At the r2SCAN+U level, grattarolaite (Fe₃O₇P) (remark: without LO-TO splitting) shows a top zone-centre optical mode of 1080 1/cm. At the r2SCAN + spin-orbit coupling level, Ca₂N₃Nb (space group C2/c) shows an intrinsic thermopower at 900 K of -86 μV K⁻¹. At the r2SCAN+U and PBEsol+U level, Fe₂MoO₉Sr₃ (space group C2/m) shows a centre of the most intense infrared absorption band of 158 1/cm, an integrated molar absorption coefficient of the strongest IR band of 2069 km/mol, a total infrared absorption intensity of 21180 km/mol and a maximum polar-mode LO frequency ωLO of 804 1/cm. At the r2SCAN+rVV10 level, defect chalcopyrite zinc indium telluride (at T = 600 K) shows a cubic anharmonic force as a percentage of the harmonic force at classical thermal displacements of 28, a percentage contribution of four-phonon processes to the scattering of heat-carrying phonons of 17 and a tunnelling contribution as a percentage of thermal conductivity of 5. At the r2SCAN level, Be2Sn2As3P (space group C2) shows a max. longitudinal piezo coefficient e of 0.10 C m⁻², a max. longitudinal piezo coefficient d of 0.8 pC/N, a largest shear component of the piezoelectric strain tensor of 1.3 pC/N, a hydrostatic d coefficient magnitude of 0.5 pC/N, a largest longitudinal open-circuit electric field per unit uniaxial stress of 6.9 mV m/N and a highest thickness coupling coefficient k_t² of 0.1 %. At the r2SCAN + spin-orbit coupling level, Ba₄N₄Zr (space group P1̄) (remark: The undoped crystal's own electrons and holes change the coefficient by 10 μV/K or more up to 10¹⁸ per cm³ at 900 K, and the second set's often at heavier doping and lower temperature too. Those values hang on the gap, and on giving electrons and holes the same relaxation time. r2SCAN usually makes a gap too narrow. HSE06 gives these bands a gap of 1.84 eV) shows an undoped electrical conductivity over relaxation time along the best-conducting direction at 600 K of 2.6e-05 ×10¹⁸ per Ω m s, an undoped electrical conductivity over relaxation time along the best-conducting direction at 900 K of 0.0031 ×10¹⁸ per Ω m s, a σ/τ (no doping, second principal direction, T = 600 K) of 2.4e-05 ×10¹⁸ per Ω m s, a σ/τ (no doping, second principal direction, T = 900 K) of 0.0030 ×10¹⁸ per Ω m s, a smallest eigenvalue of the σ/τ tensor at zero doping and 600 K of 1.3e-05 ×10¹⁸ per Ω m s and a smallest eigenvalue of the σ/τ tensor at zero doping and 900 K of 0.0014 ×10¹⁸ per Ω m s. According to r2SCAN + spin-orbit coupling, holes in tin(II) sulfide (space group P1̄) (remark: The undoped crystal's own electrons and holes change the coefficient by 10 μV/K or more up to 10¹⁸ per cm³ at 900 K, and the second set's often at heavier doping and lower temperature too. Those values hang on the gap, and on giving electrons and holes the same relaxation time. r2SCAN usually makes a gap too narrow. HSE06 gives these bands a gap of 0.99 eV) has a maximum S²σ/τ at 300 K for abs(S) ≥ 100 μV/K of 7.2 ×10¹⁰ W/(m K² s). At the r2SCAN+rVV10 level, SeSi₂ (space group Cmcm) (at T = 300 K) shows a v_median of heat carriers along the axis of largest κ of 2.9 km/s and a τ_median of heat carriers along the axis of largest κ of 21 ps. According to r2SCAN+rVV10, InTe (space group R3m) (at 300 K) has a κL,a of 7.3 W/mK, a κph ∥ b of 7.3 W/mK and a LTC along the c-axis of 1.3 W/mK. Experiment gives InTe (I4/mcm) a thermal conductivity of 1 W/(m K) (300 K) and a thermal conductivity of 1.2 W/(m K) (single crystal, along c, 300 K, less the electrons' part, PPMS thermal transport option). At the r2SCAN+rVV10 level, Sr2MgAs2 (space group Cmc21) shows a square root of the a-axis mean-square displacement of Sr at 298 K of 0.099 Å, a u_rms(Sr) along b at 298 K of 0.107 Å, a 298 K rms displacement ⟨u_c²⟩^(1/2) of strontium atoms of 0.108 Å, a square root of the a-axis mean-square displacement of Mg at 298 K of 0.092 Å, a u_rms(Mg) along b at 298 K of 0.104 Å and a 298 K rms displacement ⟨u_c²⟩^(1/2) of magnesium atoms of 0.112 Å. At the r2SCAN+rVV10 and r2SCAN level, CaSSb₂Sr₃ (space group Immm) shows a centre of the most intense infrared absorption band of 394 1/cm, an integrated molar absorption coefficient of the strongest IR band of 397 km/mol, a total infrared absorption intensity of 2329 km/mol and a maximum polar-mode LO frequency ωLO of 407 1/cm. According to r2SCAN, O₈ScSi₂Ta (space group I4̄m2) (remark: signs depend on the cell's orientation) has a piezoelectric constant e15 of 0.49 C m⁻² and a piezoelectric constant e31 of 0.32 C m⁻². At the r2SCAN level, Ho3CuGeS7 (space group P63) shows a mean LO phonon frequency ωLO of 31 meV. At the r2SCAN + spin-orbit coupling level, holes in B₂Ru₅Ta₃ (space group P4/mbm) (remark: The undoped crystal's own electrons and holes change the coefficient by 10 μV/K or more up to 10²¹ per cm³ at 300 K, up to 10²¹ at 600 K and up to 10²¹ at 900 K, and the second set's often at heavier doping and lower temperature too. Those values, of which some even have their sign reversed, hang on the overlap, and on giving electrons and holes the same relaxation time. r2SCAN can close a real gap. HSE06 gives these bands no gap) shows a Seebeck coefficient α for a doping density of 1e+18/cm³ at 600 K of -5 μV K⁻¹, a Seebeck coefficient α for a doping density of 1e+19/cm³ at 600 K of -5 μV K⁻¹, a Seebeck coefficient α for a doping density of 1e+20/cm³ at 600 K of -5 μV K⁻¹ and a Seebeck coefficient α for a doping density of 1e+21/cm³ at 600 K of -3 μV K⁻¹. According to r2SCAN, ordered Zr₀.₅Ti₀.₅N (space group P4/mmm) has a mean linear thermal expansivity at 1000 K of 10.1 ppm/°C and a mean linear thermal expansivity at 1300 K of 10.3 ppm/°C. According to r2SCAN, SrGaTaO5 (space group C2/c) has a phonon free energy at 50 K of 65 meV per atom, a phonon free energy at 100 K of 63 meV per atom, a phonon free energy at 200 K of 52 meV per atom, a phonon free energy at 298 K of 34 meV per atom, a phonon free energy at 600 K of -57 meV per atom and a phonon free energy at 1000 K of -234 meV per atom. At the r2SCAN + spin-orbit coupling level, holes in Ba₃Mg₂O₁₄Si₄Sr (space group Cm) (remark: The holes are so heavy that they may hop rather than move in bands, which the calculation assumes) shows a Seebeck coefficient α for a doping density of 1e+18/cm³ at 900 K of 861 μV K⁻¹, a Seebeck coefficient α for a doping density of 1e+19/cm³ at 900 K of 663 μV K⁻¹, a Seebeck coefficient α for a doping density of 1e+20/cm³ at 900 K of 464 μV K⁻¹ and a Seebeck coefficient α for a doping density of 1e+21/cm³ at 900 K of 266 μV K⁻¹. At the r2SCAN level, Cu₄Te₄Ti (space group I4̄2m) shows a largest component of the Pockels tensor of 4.04 pm/V, a largest EO figure of merit n³r of 164 pm/V and a maximum n³r/ε with ε along the applied field of 13.0 pm/V. At the r2SCAN+U and HSE06 level, Sr2CoSbO6 (space group C2/m) shows an ε∞ of 4.58, an ε_ionic of 17.9, a n of 2.14, a birefringence of 0.186, a reflectivity below the band gap of 0.132 and an electronic polarisability of 16.1 Å³ per formula unit. At the r2SCAN level, Mg2SiO4 (space group Cmc21) shows a Frohlich constant for electrons of 2.05, an e⁻ polaron binding energy of 183 meV, a m*_pol (electron) of 0.58 m0 and a mean LO phonon frequency ωLO of 87 meV. At the r2SCAN+U level, AsCoO₆Rh (space group P3̄1c) (at T = 600 K) shows a lattice thermal conductivity of 6.7 W/mK, a lattice thermal conductivity κ_pure of isotopically pure material of 6.7 W/mK, a phonon thermal conductivity for a grain size of 100 nm of 5.0 W/mK, a phononic thermal diffusivity of 1.8 mm²/s, a constant-volume heat capacity of 3.70 MJ/(m³ K) and a heat-capacity-weighted phonon–phonon linewidth in per cent of frequency of 2.5. According to r2SCAN, ThCr2Si2-type Ir₂Si₂Tb has a (1/ρ)(dρ/dT) at 300 K of 0.38 % per K, a ρ(77 K) of 2.9 μΩ-cm, a ρ_wire (8 nm, 300 K, best of three axes) of 22 μΩ-cm, a current-weighted carrier mean free path ℓ (300 K) of 10 nm, a τ_Drude (300 K) of 13 fs and an electronic part of the thermal conductivity at 300 K derived from the electrical resistivity via the W–F law of 39 W/mK. According to r2SCAN + spin-orbit coupling, free carriers (electrons) in CrVO4-type thallium(III) phosphate has a Seebeck coefficient α for a doping density of 1e+18/cm³ at 900 K of -498 μV K⁻¹, a Seebeck coefficient α for a doping density of 1e+19/cm³ at 900 K of -303 μV K⁻¹ and a Seebeck coefficient α for a doping density of 1e+20/cm³ at 900 K of -129 μV K⁻¹. According to r2SCAN+rVV10 and r2SCAN, ordered AlSb₀.₅P₀.₅ (space group I4̄2d) has a square of the largest thickness-shear coupling factor k of 0.0 %, a largest thin-film piezoelectric coefficient e31,f of 0.05 C m⁻² and a max. energy harvesting FoM of 0 GPa.